{"compound": "Co3Cu3Al2", "space_group": "R-3m", "method": "DFT (PBE)", "remark": "doubtful: it includes the strain energy of another functional's geometry", "heat of formation [eV atom⁻¹]": -0.1}
{"compound": "ordered WSe1.25Te0.75", "space_group": "P3m1", "method": "r2SCAN+rVV10", "remark": "doubtful: the gap is so narrow that the bands may be crossed or inverted", "calculated direct band gap [eV]": 0.561}
{"compound": "ordered AlSe0.5S0.5", "space_group": "P-6m2", "system": "ε_biax = +2.25% in the (0001) plane", "method": "PBE+D3(BJ)", "strain energy Es [meV atom⁻¹]": 8.478, "average in-plane stress (tensile positive) [GPa]": 2.590}
{"compound": "KNaGeAs2", "space_group": "Ima2", "system": "(001) plane strained biaxially by -1.5%, remaining dimensions unchanged", "method": "HSE06@PBE", "calculated direct band gap [eV]": 1.351}
{"compound": "BaPbNb2O6", "space_group": "P4/mmm", "method": "SevenNet-l3i5 (machine-learned potential)", "remark": "without LO-TO splitting", "ω_max(Γ) [cm⁻¹]": 535}
{"compound": "Al2NiAg", "space_group": "R3m", "method": "r2SCAN meta-GGA", "remark": "doubtful: it includes the strain energy of another functional's geometry", "heat of formation [eV atom⁻¹]": -0.1}
{"compound": "PtNiTe2", "space_group": "P-3m1", "method": "DFT (PBE)", "electronic DOS in a window of about ±0.2 eV centered on the Fermi energy [states/eV per atom]": 0.647}
{"compound": "AlBNAs", "space_group": "P3m1", "method": "LAK", "average electron effective mass [m₀]": 0.26}
{"compound": "ZrRuBi", "space_group": "P-62m", "system": "at p = 8 GPa", "method": "DFT (PBEsol)", "electronic DOS in a window of about ±0.2 eV centered on the Fermi energy [states/eV per atom]": 0.650}
{"compound": "ordered Ta0.5Nb0.5P", "space_group": "C2", "method": "DFT (PBEsol)", "volume [Å^3/atom]": 16}
{"compound": "rocksalt LaTe", "space_group": "Fm-3m", "method": "r2SCAN meta-GGA", "volume [Å^3/atom]": 34, "measured": "volume 33.32 Å³/atom (diffraction)"}
{"compound": "CoAgSi2", "space_group": "Pmn21", "system": "at p = 6 GPa", "method": "DFT (PBEsol)", "unit-cell edge length a [Å]": 3.103, "unit-cell parameter b [Å]": 5.643, "cell length c [Å]": 6.040, "density [g cm⁻³]": 7.002, "mean nearest-neighbour distance [Å]": 2.318}
{"compound": "CoNi3Ge2Si2", "space_group": "P4mm", "system": "+0.8% uniaxial strain along [001]", "method": "PBE+rVV10L", "electronic DOS in a window of about ±0.2 eV centered on the Fermi energy [states/eV per atom]": 0.220}
{"compound": "Mg2NiNb2O8", "space_group": "C2/c", "method": "PBE+U", "volume [Å^3/atom]": 11}
{"compound": "ordered CdSe0.5Te0.5", "space_group": "P3m1", "method": "DFT (PBE)", "frequency of the lowest Γ-point optical mode (negative values denote imaginary frequencies) [cm⁻¹]": 30.26}
{"compound": "InB3N4", "space_group": "Pmm2", "method": "DFT-LDA", "remark": "doubtful: it includes the strain energy of another functional's geometry", "heat of formation [eV atom⁻¹]": -0.3}
{"compound": "LaAgCu", "space_group": "P-6m2", "method": "DFT (PBE)", "volume [Å^3/atom]": 23}
{"compound": "hcp Ag", "method": "EAM (force field)", "frequency of the lowest Γ-point optical mode (negative values denote imaginary frequencies) [cm⁻¹]": 64.04}
{"compound": "vacancy-ordered double perovskite K2SnBr6", "space_group": "Fm-3m", "system": "ε_biax = -0.5% in the (110) plane", "method": "DFT (PBE)", "frequency of the lowest Γ-point optical mode (negative values denote imaginary frequencies) [cm⁻¹]": -32.00}
{"compound": "CoZn5O6", "space_group": "P3m1", "method": "DFT-LDA", "remark": "doubtful: it includes the strain energy of another functional's geometry", "heat of formation [eV atom⁻¹]": -1.5}
{"compound": "Sn3GeSi2N8", "space_group": "Pm", "system": "at 2 GPa", "method": "DFT (PBEsol)", "volume [Å^3/atom]": 13}
{"compound": "4H-SiC", "space_group": "P63mc", "system": "(0001) plane strained biaxially by +2.4%, remaining dimensions unchanged", "method": "GW (G0W0 from PBE)", "calculated direct band gap [eV]": 4.190, "measured": "unstrained SiC (3C, F-43m): smallest direct gap 6.0 eV (298 K)"}
{"compound": "cubic Laves phase Mg2La", "method": "PET-MAD-S 1.6 (machine-learned potential)", "volume [Å^3/atom]": 28, "measured": "volume 28.49 Å³/atom (295 K, diffraction)"}
{"compound": "ScB3N4", "space_group": "Pmm2", "method": "rev-vdW-DF2", "volume [Å^3/atom]": 11}
{"compound": "FeCo3", "space_group": "Pmmm", "method": "DFT (PBEsol)", "unit-cell edge length a [Å]": 2.468, "unit-cell parameter b [Å]": 3.475, "cell length c [Å]": 4.936, "density [g cm⁻³]": 9.125, "mean nearest-neighbour distance [Å]": 2.442}
{"compound": "BaEuSi4As4", "space_group": "P42mc", "method": "PBE+U", "unit-cell edge length a [Å]": 7.688, "cell length c [Å]": 8.458}
{"compound": "Li4Rh2CdPb", "space_group": "R3m", "method": "MACE-MPA-0 (machine-learned potential)", "bulk modulus B0 [GPa]": 61}
{"compound": "YInSi2O7", "space_group": "C2", "method": "r2SCAN meta-GGA", "calculated direct band gap [eV]": 4.091}
{"compound": "CdGa2S4", "space_group": "Fd-3m", "method": "HSE06 hybrid DFT", "calculated band-gap energy [eV]": 2.5, "measured": "CdGa2S4 (I-4): band gap 3.44 eV"}
{"compound": "NaLa2FeO6", "space_group": "R-3", "system": "+2% biaxial strain in the (11-20) plane", "method": "LAK", "remark": "doubtful", "average electron effective mass [m₀]": 1.95}
{"compound": "GaInSb2Te6", "system": "free-standing 2D crystal", "method": "HSE06+D3(BJ)", "remark": "doubtful: the step to a band edge, which was taken from another method's bands, may not hold here", "calculated direct band gap [eV]": 0.720}
{"compound": "BaAl2HfO6", "space_group": "I-42m", "method": "r2SCAN meta-GGA", "average electron effective mass [m₀]": 1.61}